Formula; Symmetry; System; Functional; Remark; Result; measured
InAl2N3; Imm2; -; DFT (PBE); -; "density 4.783 g/cc; mean NN distance 1.942 Å; unit cell dimension a 3.239 Å; lattice parameter b 9.793 Å; cell length c 4.615 Å; mean interatomic distance between aluminum and its 4 nearest neighbouring atoms 1.916 Å"; -
Ta2NbC3; P-62m; -; PET-OMat-S (machine-learned potential); -; "shear modulus (VRH average) 112.2 GPa; Hill-averaged Young's modulus 295.9 GPa; elastic stiffness coefficient c11 447.5 GPa; elastic stiffness coefficient c12 179.8 GPa; elastic stiffness coefficient c13 145.5 GPa; elastic stiffness coefficient c33 626.3 GPa"; -
Pt2BiSn; P-6m2; -; DFT (PBE); -; theoretical energy gap 0.00 eV; -
Na2TaNbO6; R3; -; r2SCAN meta-GGA; doubtful: it includes the strain energy of another functional's geometry; ΔEf -2.79 eV/atom; -
Ga2O3; Cmc21; -; GLLB-SC; -; direction-averaged hole mass mh (harmonic mean) 2.365 m_0; -
TaTiB4; P6/mmm; 2 + 2 superlattice; DFT (PBEsol); -; average volume per atom 8.7 Å³/atom; -
Zr2HfTaGe4; Pmmm; 1 + 1 superlattice; MS2; doubtful: it includes the strain energy of another functional's geometry; ΔEf -0.50 eV/atom; -
GaS; -; nanosheet, two layers, parallel, S over S; vdW-DF-cx; -; ionization energy 6.17 eV; -
Ga2AlBP4; Pm; -; DFT (PBE); -; "unit cell dimension a 6.152 Å; lattice parameter b 3.697 Å; cell length c 6.468 Å; density 3.399 g/cc; mean NN distance 2.188 Å; lattice angle β of the conventional cell 90.17 deg"; -
PtSSe; -; nanosheet, two layers, turned 180°, Se over Pt; PBE+D3(BJ); -; interlayer binding energy of the bilayer 0.491 J/m²; -
MoSSe; -; nanosheet, two layers, parallel, S over Se; DFT-LDA; doubtful; ionization energy 4.91 eV; -
InSe; -; sheet, two layers, turned 180°, Se over Se; PBE+D3(BJ); -; ionization energy 5.73 eV; -
NaAgCl2; Pmmn; 2 + 2 superlattice; r2SCAN meta-GGA; -; electron band mass 0.36 m_0; -
Cd2AsCl; P3m1; -; vdW-DF-cx; -; theoretical energy gap 0.00 eV; -
ZrNbC2; P4/mmm; -; r2SCAN meta-GGA; -; theoretical energy gap 0.00 eV; -
ScSbTe3; -; nanosheet, two layers, turned 180°, Te over Te; DFT-LDA; -; interlayer binding energy of the bilayer 0.164 J/m²; -
ZrWN2; P-6m2; 2 + 2 superlattice; DFT (PBEsol); -; ΔEf -0.93 eV/atom; -
MoN; P63/mmc; -; DFT (PBE); -; ΔEf -0.39 eV/atom; MoN (phase not stated): formation enthalpy = -17 kcal/mol
BiSbSe2Te; -; sheet, two layers, turned 180°, Se over Se; HSE06 hybrid DFT; doubtful: the result may have an error that comes from the set-up or the analysis; CBM depth below vacuum 4.73 eV; -
TaAsP; Pmmn; 2 + 2 superlattice; DFT (PBE); -; average volume per atom 15.7 Å³/atom; -
CsK3Cd2Hg2Sb4; P2/m; 2 + 2 superlattice; PET-MAD-S 1.6+D3(BJ) (machine-learned potential); -; average volume per atom 34.8 Å³/atom; -
BiScO3; R3m; -; DFT (PBEsol); -; ΔEf -2.42 eV/atom; -
gamma-TiAl; -; 1 + 1 superlattice; LAK; -; "DOS near EF (about ±0.4 eV) 0.775 states/eV per atom; Drude plasma energy ħω_p averaged over directions 4.969 eV; basal-plane Drude plasma energy ħω_p 5.142 eV; Drude ħω_p (c-axis component) 4.603 eV; orientationally averaged ρλ figure of merit 9.430 10⁻¹⁶ Ω m²; basal-plane resistivity scaling figure of merit (ρ0λ) 8.857 10⁻¹⁶ Ω m²"; -
Mo4S3Se4Te; P3m1; -; PBE+D3(BJ); -; ΔEf -0.73 eV/atom; -
ZrMoN2; P-6m2; -; PET-MAD-S 1.6 (machine-learned potential); -; "shear modulus (VRH average) 28.26 GPa; Hill-averaged Young's modulus 81.37 GPa; elastic stiffness coefficient c11 303.9 GPa; elastic stiffness coefficient c12 283.4 GPa; elastic stiffness coefficient c13 101.1 GPa; elastic stiffness coefficient c33 442.5 GPa"; -
GaAlS3; Cc; -; WC; -; electron band mass 0.31 m_0; -
211 MAX phase Ti2AlC; -; -; RPBE; -; DOS near EF (about ±0.4 eV) 0.388 states/eV per atom; -
Al2AsPS4Se4; P2; 1 + 1 superlattice; PET-MAD-S 1.6+D3(BJ) (machine-learned potential); -; ΔEf -0.56 eV/atom; -
V2GaP; P63/mmc; -; DFT (PBEsol); -; DOS near EF (about ±0.4 eV) 0.640 states/eV per atom; -
rutile GeO2; -; -; r2SCAN meta-GGA; doubtful: it includes the strain energy of another functional's geometry; ΔEf -1.85 eV/atom; formation enthalpy = -2.004 eV/atom (298.15 K)
Cd2Sn2SSe2Te; Pmm2; 2 + 2 superlattice; LAK; -; theoretical energy gap 0.00 eV; -
TiVCN; P4/mmm; -; SCAN; -; theoretical energy gap 0.00 eV; -